Simulation summary

With r2SCAN, we obtain for monoclinic strontium iridium germanide (Sr3Ir2Ge4) (C2/m, no. 12) an average interband ε₂ between 800 and 2500 nm of 19.

With r2SCAN, we obtain for orthorhombic Ce2Zn5Pb intermetallic (Cmcm, no. 63) a volume of 21.3 Å³ per atom. In experiments on it, the volume is 21.64 Å³/atom (200 K, diffraction).

Calculations on triclinic MoRh4Pt2 intermetallic (P1, no. 1) with r2SCAN yield a N(EF) with SOC of 0.85 per eV per atom.

With r2SCAN, we obtain for NiSbAs (Pmn21) a lightness in the CIE L*a*b* color space of 82, a CIE 1976 a* coordinate of -1, a CIE 1976 b* coordinate of 0.00 and a C* (CIELAB color) of 1.

With r2SCAN, we obtain for CuGe2As3 (Imm2) a density of states at the Fermi energy of 0.083 per eV per atom.

Calculations on monoclinic silver palladium chloride (AgPd3Cl8) (C2/m, no. 12) with r2SCAN+rVV10 yield an electron density-of-states effective mass of 9.5 m_e, a conduction band effective density of states Nc at room temperature of 7.3e+20 per cm³, an energy distance to the next-lowest conduction band with the same spin orientation of 0.75 eV, a hole mass of 2.0 m_e, a hole density-of-states effective mass of 2.0 m_e and a NV (300 K) of 7.1e+19 per cm³.

With r2SCAN, we obtain for BaCuPd2F8 (P-1) an elastic stiffness constant C44 of 17.9 GPa, an elastic stiffness constant C55 of 24.1 GPa, an elastic stiffness constant C66 of 37.7 GPa, an elastic stiffness constant C14 of -4.6 GPa, an elastic stiffness constant C15 of -21.5 GPa and an elastic stiffness constant C16 of -12.1 GPa.

With r2SCAN, we obtain for Mg2Ni3Ga2 (R-3m) a Drude plasma energy ħΩ_p of 5.04 eV, a root-mean-square Fermi velocity of 6.15 ×10⁵ m/s, a ρλ of 12.2 ×10⁻¹⁶ Ω m², a smallest principal plasma frequency of 4.70 eV, a maximum plasma frequency of 5.19 eV and a product of resistivity and electron mean free path along the most favourable axis of 11.7 ×10⁻¹⁶ Ω m².

With r2SCAN, we obtain for tetragonal Ni15Zn4Sn intermetallic (P4/mmm, no. 123) a number of 3d electrons per nickel atom in filled states of 8.9, an occupied Ni 3d band center relative to the Fermi level of -1.87 eV, a number of 3d electrons per zinc atom in filled states of 10, an occupied Zn 3d band center relative to the Fermi level of -7.24 eV, a number of 5s electrons per tin atom in filled states of 1.5 and an occupied Sn 5s band center relative to the Fermi level of -8.67 eV.

With r2SCAN+rVV10, we obtain for tetragonal calcium palladium antimonide (Ca4Pd3Sb8) (P-4m2, no. 115) a Bader partial charge averaged over Ca sites of 1.39 e, a Bader partial charge averaged over Pd sites of -0.69 e and a Bader partial charge averaged over Sb sites of -0.44 e.

Calculations on orthorhombic ordered FrI0.75Cl0.25 (Cmmm, no. 65) with r2SCAN+rVV10 yield a mh* (∥ c) of 2.4 m_e and a mh* (∥ a) of 40 m_e.

Calculations on monoclinic LaTbNBr3 (C2/m, no. 12) with HSE06 (remark: 4f levels left out) yield a calculated smallest direct gap of 3.42 eV.

Calculations on tetragonal LaNiPdSbAs (P4/nmm, no. 129) with r2SCAN yield a number of 4s electrons per arsenic atom in filled states of 1.6, an occupied As 4s band center relative to the Fermi level of -11.54 eV, a number of 4p electrons per arsenic atom in filled states of 3.6 and an occupied As 4p band center relative to the Fermi level of -3.95 eV.

With r2SCAN, we obtain for Th2Ni17-type Y2Zn17 a ρλ along the worst axis of 21.6 ×10⁻¹⁶ Ω m².

With r2SCAN, we obtain for rhombohedral Sc4Ru2PdSn intermetallic (R-3m, no. 166) an average interband ε₂ between 800 and 2500 nm of 39.

Calculations on the 193Ir Mössbauer spectrum of tetragonal CaHfTiIr2 intermetallic (I-4m2, no. 119) with r2SCAN yield an Ir isomer shift relative to Ir metal of 2.81 mm/s.

Calculations on trigonal cesium tin iodide (Cs3Sn2I9) (P-3m1, no. 164) with r2SCAN+rVV10 yield an intensity reflection coefficient at 450 nm of 17 %, an intensity reflection coefficient at 550 nm of 13 %, an intensity reflection coefficient at 633 nm of 11 % and an intensity reflection coefficient at 650 nm of 12 %.

Calculations on orthorhombic La4O3N (Cmmm, no. 65) with r2SCAN (remark: metallic, and in good metals electrons carry most of the heat) yield a B/G of 1.97, a P-wave velocity VP of 5.50 km s⁻¹, a shear-wave speed cs of 3.02 km s⁻¹, an average sound velocity of 3.37 km s⁻¹, a Debye temperature θD of 387 K and a κ_min of 0.96 W/m·K.

Calculations on orthorhombic La7Ru2Ag2 intermetallic (Cmmm, no. 65) with r2SCAN yield a lightness in the CIE L*a*b* color space of 77, a CIE 1976 a* coordinate of -1, a CIE 1976 b* coordinate of 3 and a C* (CIELAB color) of 3.

Calculations on monoclinic CsAmPS4 (P21/m, no. 11) with r2SCAN+rVV10 yield an Am magnetic moment of 6.49 Bohr magnetons.

With r2SCAN+SOC, we obtain for CaYF5 (C2/c) a spin-splitting energy ΔE (VB) of 0.00 meV, a valence-band spin-splitting coefficient α of 0.00 eV Å, a conduction-band spin splitting Δc of 0.00 meV and a conduction-band spin-splitting coefficient α of 0.00 eV Å.

Calculations on triclinic silver lead neptunium bromide (Ag2PbNpBr8) (P-1, no. 2) with HSE06 yield a calculated smallest direct gap of 1.81 eV.

With r2SCAN+rVV10, we obtain for BaSrCu2 (P63mc) a number of 5p electrons per barium atom in filled states of 6.0, an occupied Ba 5p band center relative to the Fermi level of -14.31 eV, a number of 3d electrons per copper atom in filled states of 9.9 and an occupied Cu 3d band center relative to the Fermi level of -3.07 eV.

With r2SCAN, we obtain for tetragonal NbVMoRu intermetallic (P4mm, no. 99) a width of the energy range where the principal components of Re ε differ in sign of 0.00 eV and an average interband ε₂ between 800 and 2500 nm of 64.